Simulation summary

Sc2TeO6 (No. 150) / HSE / computed least direct gap: 5.07 eV / computed band gap with spin-orbit coupling: 4.97 eV
MnMoN2 (No. 57) / Boltzmann equation in r²SCAN (remark: without scattering by spins) / ratio of the best direction's lattice thermal conductivity to the worst's at 300 K by the Boltzmann equation in r2SCAN: 2.40 / lattice thermal conductivity in its worst direction at 300 K by the Boltzmann equation in r2SCAN: 10.53 W/(m K) / mean lattice thermal conductivity in r2SCAN at 300 K: 20.2 W/(m K)
SrCaCu(PO4)2 (No. 8) / r²SCAN+U / net magnetic moment: 0.0 μB per atom
CuIn5S8 (No. 216) / DD-RSH-CAM with spin-orbit coupling / computed band gap: 1.6 eV [measured: CuIn5S8 (alloy, Fd-3m): band gap 1.5 eV (optical gap)]
InTi3N2 (No. 194) / anisotropic Eliashberg theory in PBEsol / superconducting temperature by anisotropic Eliashberg theory: 3.8 K
CdCr4Se8 (No. 216) / r²SCAN / depth of absorption at 30.4 nm by TDDFT: 97.6 nm / depth of absorption at 58.4 nm by TDDFT: 16.4 nm / reflectance at 30.4 nm by TDDFT: 0.11 % / reflectance at 58.4 nm by TDDFT: 8.3 %
Sr2ZnIrO6(1 0 0) surface (No. 87) / r²SCAN / surface energy: 1.1 J/m²
chalcopyrite CuAlTe2 / r²SCANh / formation energy: -0.5 eV per atom
Cd3O(OH)4 (No. 164) / r²SCAN / electronic permittivity by r2SCAN: 3.68
Pr4GaSe3 (R-3m) / r²SCAN / density: 6.46 g/cm³ / energy above competing phases: 83 meV/atom / states at Fermi level: 0.46 per eV per atom
CdZn7O8(10-10) surface (No. 156) / r²SCAN / surface energy: 1.0 J/m²
In2BAs3O12 (No. 176) / r²SCANh / volume: 14 Å³ per atom
Tl2SnO3 (Pnma) / AMSET (on r²SCAN's bands) / mobility of electrons in the photodiode: 59.5 cm²/(V s) / mobility of holes in the photodiode: 13.2 cm²/(V s)
Cu2ZnSiS4 (Pmn21) / strained cells' levels (r²SCAN, without spin-orbit coupling) / holes' deformation potential: 1.4 eV
cubic BaZrO3 (No. 221) / harmonic phonons in HSE06 (as a correction to r²SCAN's) / lowest optical phonon at Γ (negative if imaginary) by HSE06: 100 cm⁻¹ / highest phonon at Γ without the LO shift by HSE06: 496 cm⁻¹ / lowest phonon among the waves that double the cell (negative if imaginary) by HSE06: -21 cm⁻¹ / most imaginary phonon (negative, or 0 if there is none) by HSE06: -21 cm⁻¹ / highest phonon by HSE06: 811 cm⁻¹ [measured: highest zone-centre phonon 516 cm⁻¹ (cubic perovskite, single crystal, infrared reflectivity with Kramers-Kronig analysis)]
DySbO4 (No. 2), temperature: 300, mass of: Sb, mass: 180.9 / Boltzmann equation in r²SCAN, with Sb's mass set to 180.9 / mean lattice thermal conductivity at 300 K by the Boltzmann equation in r2SCAN, with one element's mass changed: 5.62 W/(m K) / lattice thermal conductivity in its best direction at 300 K by the Boltzmann equation in r2SCAN, with one element's mass changed: 6.55 W/(m K) / lattice thermal conductivity in its worst direction at 300 K by the Boltzmann equation in r2SCAN, with one element's mass changed: 4.09 W/(m K) / ratio of the best direction's lattice thermal conductivity to the worst's at 300 K by the Boltzmann equation in r2SCAN, with one element's mass changed: 1.60 / mean lattice thermal conductivity with one isotope of each element at 300 K by the Boltzmann equation in r2SCAN, with one element's mass changed: 5.63 W/(m K) / mean width of the phonons, as a share of their frequency, at 300 K by the Boltzmann equation in r2SCAN, with one element's mass changed: 1.46 %
Ag2CdGeS4 (I-4) / HSE / computed least direct gap: 1.96 eV [measured: Ag2CdGeS4 (Pna21): band gap 2.32 eV (UV/vis/NIR diffuse reflectance)]
BiScO4 (No. 13), temperature: 300, mass of: Bi, mass: 45.0 / Boltzmann equation in r²SCAN, with Bi's mass set to 45 / share of the lattice thermal conductivity that is tunnelling between modes at 300 K by the Boltzmann equation in r2SCAN, with one element's mass changed: 3.07 % / share of the heat-carrying phonons' scattering that is by four-phonon collisions at 300 K by the Boltzmann equation in r2SCAN, with one element's mass changed: 3.2 % / free path beyond which half of the heat is carried at 300 K by the Boltzmann equation in r2SCAN, with one element's mass changed: 39.8 nm / lattice thermal conductivity along a at 300 K by the Boltzmann equation in r2SCAN, with one element's mass changed: 14.22 W/(m K) / lattice thermal conductivity along b at 300 K by the Boltzmann equation in r2SCAN, with one element's mass changed: 13.49 W/(m K) / lattice thermal conductivity along c at 300 K by the Boltzmann equation in r2SCAN, with one element's mass changed: 15.44 W/(m K)
Nb2Co3Ga2 (R3m) / GGA-PBEsol / formation energy: -0.4 eV per atom
CsLiCrO4 (No. 14) / HSE06 with independent particles, at long wavelengths / long-wave birefringence by independent particles on HSE06's bands: 0.015 / long-wave refractive index by independent particles on HSE06's bands: 1.82
Pd4Cu (No. 139) / GGA-PBEsol / bulk modulus: 198 GPa
BaCa2MgSi2O8 (No. 147) / AMSET (on r²SCAN's bands) / mobility of electrons in the photodiode: 39.2 cm²/(V s) / mobility of holes in the photodiode: 1.0 cm²/(V s)
Al6Ge5 (No. 167) / r²SCAN / lattice thermal conductivity along a at 300 K by the Boltzmann equation in r2SCAN: 6.21 W/(m K) / lattice thermal conductivity along b at 300 K by the Boltzmann equation in r2SCAN: 6.21 W/(m K) / lattice thermal conductivity along c at 300 K by the Boltzmann equation in r2SCAN: 7.02 W/(m K) / free path beyond which half of the heat is carried at 300 K by the Boltzmann equation in r2SCAN: 204.7 nm / mean lattice thermal conductivity with one isotope of each element at 300 K by the Boltzmann equation in r2SCAN: 6.58 W/(m K) / share of the heat-carrying phonons' scattering that is by four-phonon collisions at 300 K by the Boltzmann equation in r2SCAN: 8.7 %
CaTiF5 (No. 15) / r²SCAN+U / shear modulus: 31 GPa / Young's modulus: 82 GPa
MnFe2Ge3 (Cmmm) / r²SCAN, with independent particles / film's extinction coefficient k at 365 nm: 2.42 / film's refractive index n at 365 nm: 2.84
Mg2Sn3O8 (No. 186) / r²SCANh / formation energy: -2.1 eV per atom
K2GeTe4 (No. 14), gap: HSE06, wavelength: 589, thickness: 500 / r²SCAN with independent particles and HSE06's gap, at long wavelengths / long-wave refractive index by independent particles: 2.49 / long-wave birefringence by independent particles: 0.219
CrVO4 (No. 12) / r²SCAN+U / volume: 11 Å³ per atom [measured: CrVO4 (Cmcm): volume 11.38 Å³/atom (diffraction)]
Sc2Se2S (No. 12) / HSE / computed band gap: 1.5 eV
CaC2O2N2 (No. 9) / r²SCAN+rVV10 / density: 2.73 g/cm³ / cohesive energy: 6.10 eV/atom
cubic K2LiAlF6 (Fm-3m) / r²SCAN / net magnetic moment: 0.0 μB per atom
Ba2Ti3O8 (No. 100) / r²SCAN / formation energy: -3.3 eV per atom